First-principles data

Sc2Ir3Si4 (Cmce) by DFT-r2SCAN => cell volume per atom 15.2 Å^3/atom
ZrTaZn6 (P4/mmm) by DFT-r2SCAN => cell volume per atom 15.5 Å^3/atom
HfZn (Cmcm) by DFT-r2SCAN => cell volume per atom 18.1 Å^3/atom
InAlN2 (P3m1) by DFT-r2SCAN => cell volume per atom 12.9 Å^3/atom
Cd8Zn3ReTe12 (P1) by r2SCAN+rVV10 => cell volume per atom 32.6 Å^3/atom
Tl3NbO4 (P63) by DFT-r2SCAN => cell volume per atom 24.5 Å^3/atom
MgZn15Ge16As8P24 (P1) by r2SCANh => cell volume per atom 20.6 Å^3/atom
LaTe2 (P-3m1) by vdW-DF3-opt2 => cell volume per atom 38.9 Å^3/atom; vs measured: LaTe2 (P4/nmm): volume = 31.74 Å³/atom (diffraction)
Zn16HfTi7O32 (C2) by r2SCANh => cell volume per atom 10.8 Å^3/atom
Bi2AsSe2 (C2/m) by r2SCAN+D4 => cell volume per atom 28.0 Å^3/atom
TbNb2Al4 (I4/mmm) by DFT-r2SCAN => cell volume per atom 18.6 Å^3/atom
Sb4Te3 (R-3m) by r2SCAN+rVV10 => cell volume per atom 32.3 Å^3/atom
Sr8Sb5I (I-4) by r2SCAN+rVV10 => cell volume per atom 35.6 Å^3/atom
Pd8Ga2Te (C2/m) by DFT-r2SCAN => cell volume per atom 15.8 Å^3/atom
CdSiN2 (Pna21) by DFT-r2SCAN => cell volume per atom 11.8 Å^3/atom
Ta3TeI4Br3 (P3m1), spin-unpolarized by HSE06+D3 => cell volume per atom 28.1 Å^3/atom